Calculated properties

[r2SCAN meta-GGA] Ba6PtTi5O18 (#156), T = 300 K: phononic part of the thermal conductivity for heat flow along the crystallographic a axis = 2.5 W/m·K, lattice thermal conductivity along the b axis = 2.5 W/m·K, phonon thermal conductivity parallel to c = 2.2 W/m·K
[r2SCAN meta-GGA] La3AuGeS7 (P63): powder d_eff = 6.72 pm/V, largest second-harmonic generation d coefficient for all-parallel polarisations = 7.91 pm/V, Miller's delta = 0.031 pm/V
[r2SCAN meta-GGA] Ag3SbS4 (#121): mean Ag on-site force constant = 42 N/m, mean Sb on-site force constant = 249 N/m, mean S on-site force constant = 114 N/m
[r2SCAN meta-GGA] AgCuPtO4 (C2/m): average phonon frequency = 340 cm-1, Debye temperature from the first moment of the phonon density of states = 653 K, largest phonon band gap = 0 cm-1, zero-point energy (ZPE) = 63.3 meV atom⁻¹, isochoric specific heat capacity (298 K) = 0.315 kJ/(kg K)
[r2SCAN meta-GGA] LaScGe2O7 (#5): position of the strongest Raman peak = 825 cm-1, percentage of the total Raman spectral area in the strongest line = 15, scattering efficiency of the most intense Raman band = 56 ×10⁻⁹ per cm per sr, total Raman efficiency S_tot = 370 ×10⁻⁹ per cm per sr, average ion-clamped dielectric constant = 3.57
[r2SCAN meta-GGA] Pd5AlSi (#123): resistivity ρ_a at room temperature = 12 μΩ-cm, ρ (I ∥ c) at room temperature = 11 μΩ-cm
[r2SCAN+rVV10] Sn(IO3)4 (tin(IV) iodate) (#2): vibrational free energy F_vib at T = 50 K = 64 meV atom⁻¹, vibrational free energy F_vib at T = 100 K = 62 meV atom⁻¹, vibrational free energy F_vib at T = 200 K = 49 meV atom⁻¹, vibrational free energy F_vib at T = 298 K = 29 meV atom⁻¹, vibrational free energy F_vib at T = 600 K = -70 meV atom⁻¹, vibrational free energy F_vib at T = 1000 K = -256 meV atom⁻¹
[r2SCAN+rVV10] MgCdSeS (#160), T = 300 K: phononic part of the thermal conductivity for heat flow along the crystallographic a axis = 9.5 W/m·K, lattice thermal conductivity along the b axis = 9.5 W/m·K, phonon thermal conductivity parallel to c = 6.5 W/m·K
[r2SCAN+U] VO2 (vanadium dioxide) (#62), T = 300 K: phononic part of the thermal conductivity for heat flow along the crystallographic a axis = 8.3 W/m·K, lattice thermal conductivity along the b axis = 11 W/m·K, phonon thermal conductivity parallel to c = 8.4 W/m·K [observed: VO2 (P21/c): thermal conductivity = 3.5 W/(m K) (polycrystal, 99% dense, 295 K, laser flash)]
[r2SCAN meta-GGA] K2Na(NH2)3 (P42/m): strongest IR peak position = 146 cm-1, infrared intensity I_IR of the strongest IR-active phonon = 310 km/mol, sum of IR intensities = 2195 km/mol, frequency of the highest polar LO mode = 3453 cm-1
[HSE06+SOC] Cd4BeTe5 (#82), p-type carriers: Seebeck coefficient α for a doping density of 1e+18/cm³ at 900 K = 618 μV K⁻¹, Seebeck coefficient α for a doping density of 1e+19/cm³ at 900 K = 421 μV K⁻¹, Seebeck coefficient α for a doping density of 1e+20/cm³ at 900 K = 231 μV K⁻¹, Seebeck coefficient α for a doping density of 1e+21/cm³ at 900 K = 83 μV K⁻¹
[HSE06+SOC] Ba2CaSeO6 (#225), electron carriers: Seebeck coefficient α for a doping density of 1e+18/cm³ at room temperature = -406 μV K⁻¹, Seebeck coefficient α for a doping density of 1e+19/cm³ at room temperature = -215 μV K⁻¹, Seebeck coefficient α for a doping density of 1e+20/cm³ at room temperature = -71 μV K⁻¹, Seebeck coefficient α for a doping density of 1e+21/cm³ at room temperature = -39 μV K⁻¹